Simulation summary

At the vdW-DF3-opt2 level, Na2(NH3)2Te in C2/m shows a V/N of 14.7 A^3/atom.
According to r2SCAN+rVV10, Al₂La₈Ba₂O₃Te₂ in #139 has a formation energy of -1.67 eV/atom.
At the r²SCAN level, Sn₂Pd(112) in #127 shows a work function Φ of 4.41 eV.
According to r²SCAN, Mg3Ti4N2 in P63/mmc has a density of 3.51 g/cm3, an E_hull (compound itself excluded from the hull) of 59 meV/atom, a cohesive energy of the solid of 4.63 eV/atom and a D(E_F) of 0.54 per eV per atom.
According to r²SCAN, Ir10Be3Ga7 in P4mm has a modulus of rigidity (G) of 115 GPa and a Young's modulus of elasticity of 300 GPa.
At the r2SCAN+U level, NiYF₅ in #15 shows a maximum magnetic moment on an individual atom of 1.75 Bohr magnetons, a magnetic polarization J of 0.00 T and a min(E_non-FM) − E_FM of -8 meV per magnetic atom.
At the r²SCAN level, the (120) surface of LuAlO3 in Pnma shows a surface formation energy of 1.91 J m⁻².
According to r²SCAN, Zr₂InTl₃O₁₀ in #11 has a formation energy of -1.97 eV/atom.
According to r²SCAN, the (11-20) surface of LiNi2Ge2 in P-3m1 (remark: on (11−20), O next to Ge and Li, H to Ni) has an adsorption energy ΔE_ads of H₂O dissociated into neighboring fragments, calculated with r2SCAN of -0.77 eV.
According to r2SCAN+U, Ni3V2O8 in Cmce has a V/N of 10.7 A^3/atom. As measured, it has a volume of 10.65 Å³/atom (diffraction).
At the r²SCAN level, Nb₉Ta₃Cu₁₃O₃₆ in #1 (remark: the magnetic order is undecided) shows a maximum magnetic moment on an individual atom of 0.09 Bohr magnetons, a magnetic polarization J of 0.00 T, an abs(P(E_F)) of 7 % and a min(E_non-FM) − E_FM of 12 meV per magnetic atom.
At the r²SCAN level, GaRb₂O₂F in #33 shows a formation energy of -2.17 eV/atom.
According to r²SCAN, the (100) surface of Ce6TaN8 in Fm-3m has a surface formation energy of 0.77 J m⁻².
According to the study of adsorption in HSE06+D4 (starting from r2SCAN's structures), the (0001) surface of Hf2Al3C4 in P63/mmc has an E_ads(O) from HSE06+D4 of -1.45 eV.
At the r2SCAN+U+rVV10 level, TiVO₅H(010) in #62 shows a surface formation energy of 0.55 J m⁻².
According to r2SCAN+rVV10, GaNaTe₂ in #140 has a magnetic moment per atom of 0.00 μB/atom.
At the r²SCAN level, GaPd₃ in #194 shows a density of 10.99 g/cm3, an E_hull (compound itself excluded from the hull) of 58 meV/atom, a cohesive energy of the solid of 4.23 eV/atom and a D(E_F) of 0.69 per eV per atom.
According to r2SCAN+rVV10, ordered OsTe₁.₅Se₀.₅ in #4 has a V/N of 21.0 A^3/atom.
According to r²SCAN, NbTi₄N₅ in #166 has a magnetic moment per atom of 0.00 μB/atom.
At the optB86b-vdW level, Ga₆SbIO₁₄F₂ in #12 shows a calculated minimum direct band gap of 0.52 eV.
According to r²SCAN, InSi₂₄Sb₈ in #164 has a formation energy of 0.09 eV/atom.
According to r²SCAN, GaFe₃B in #12 has a density of 7.47 g/cm3, an E_hull (compound itself excluded from the hull) of 84 meV/atom, a cohesive energy of the solid of 4.71 eV/atom and a D(E_F) of 0.37 per eV per atom.
According to r²SCAN, Ti₄LaSr₃O₁₂(110) in #204 has a surface formation energy of 1.39 J m⁻².
At the r²SCAN level, Hg₂Rh₄Mg₃H in #139 shows a formation energy of -0.30 eV/atom.
According to r²SCAN, BeNi₂Si₂ in #123 has a K_0 of 172 GPa.
At the r2SCAN+D4 level, GeSi₄H₂(0001) in #164 shows a surface formation energy of 0.08 J m⁻².
According to r²SCAN, Na2Ba7Si2S7 in P31m has a V/N of 31.3 A^3/atom.
According to r²SCAN, GaReSi(110) in #129 has a surface formation energy of 2.15 J m⁻².
According to RPBE, BeCu₁₈O(0001) in #160 (slab: large) has an E_ads(H) from RPBE of -0.07 eV, an E_ads(Cl) from RPBE of -0.65 eV and a RPBE adsorption energy of H relative to that of Cl of 0.59 eV.
At the r2SCAN+rVV10 level, Os₂TaLu in #225 shows a magnetic moment per atom of 0.00 μB/atom.
According to r²SCAN, ThAl₂La₆SrN₆ in #38 has a density of 6.41 g/cm3, a cohesive energy of the solid of 5.43 eV/atom and a D(E_F) of 0.355 per eV per atom.
According to r²SCAN, ScMgYO₄ in #62 has a K_0 of 164 GPa.